Computed values

a Pourbaix diagram (r2SCAN+rVV10, with tabulated energies of ions and oxides) run on MgTi4N5 in Immm, pH: 7 finished: thermodynamic driving force for aqueous decomposition at pH 7 and a potential of 1.23 V = 3.22 eV atom⁻¹, dissolved plus gaseous atom fraction on an O- and H-free basis (pH = 7, E = 1.23 V) = 60 %, volume of oxygen-bearing solid decomposition products relative to the original volume at 1.23 V and pH 7 = 1.3